- cesium orthoborate (space group #176): r²SCAN+rVV10 density 4.74 g/cm³, energy above competing phases 39 meV/atom
- MgZn3Te4 (space group P-4m2): DFT-HSE06 calculated least direct gap 2.38 eV; vs measured: MgZn3Te4 (alloy, F-43m): band gap 2.4 eV (UV-vis-NIR transmittance)